Simulation summary

According to RPBE, ordered Zr₀.₂₅Ti₀.₇₅N (space group No. 221) (under uniaxial strain of -2% in the [001] direction) has a volume per atom of 10.4 Å³ per atom.
At the rev-vdW-DF2 level, MgCuS₂ (space group No. 99) shows a volume per atom of 20.5 Å³ per atom.
At the PET-OMat-S (machine-learned potential) level, Ba₂CrVS₆ (space group No. 164) shows a volume per atom of 22.4 Å³ per atom.
At the CHGNet 0.3.0 (machine-learned potential) level, HfC (space group P63mc) shows a volume per atom of 14.4 Å³ per atom.
At the GGA-PBEsol level, MoPb₂ (space group No. 181) (under uniaxial strain of -2.25% in the [11̄00] direction) shows a volume per atom of 21.2 Å³ per atom.
At the GGA-PBE level, rock-salt SnTe (under biaxial strain of +2.25% in the (0001) plane) shows a volume per atom of 33.6 Å³ per atom. When unstrained SnTe (Fm-3m) is measured, the volume is 31.45 Å³/atom (diffraction).
At the r²SCAN level, ordered Ba₀.₅Ca₀.₅HfO₃ (space group No. 123) (at a pressure of 3 GPa) shows a volume per atom of 13.9 Å³ per atom.
At the GGA-PBEsol level, YSc₂In₂N₅ (space group No. 166) (under uniaxial strain of -2% in the [11̄00] direction) shows a volume per atom of 12.2 Å³ per atom.
According to DFT-LDA, Mg4SnSiO8 (space group P3m1) (+1.5% uniaxial strain along [0001]) has a volume per atom of 11.1 Å³ per atom.
According to GGA-PBE, AuLiZn₂ (space group No. 225) has a volume per atom of 15.1 Å³ per atom.
According to DFT-LDA, SmTe (space group No. 225) has a volume per atom of 30.8 Å³ per atom.
According to PET-OMat-S (machine-learned potential), HfTi₂Mo₃N₆ (space group No. 156) has a volume per atom of 10.3 Å³ per atom.
According to GGA-PBEsol, LiPd₂Sn (space group No. 225) has a volume per atom of 15.3 Å³ per atom. Experiment gives it a volume of 15.36 Å³/atom (diffraction).
At the GGA-PBEsol level, LiLuO₂ (space group No. 141) shows a volume per atom of 11.5 Å³ per atom.
At the GGA-PBEsol level, MgHg₂O₃ (space group No. 36) shows a volume per atom of 15.4 Å³ per atom.
According to rSCAN, TiHfC2 (space group R-3m) has a volume per atom of 11.3 Å³ per atom.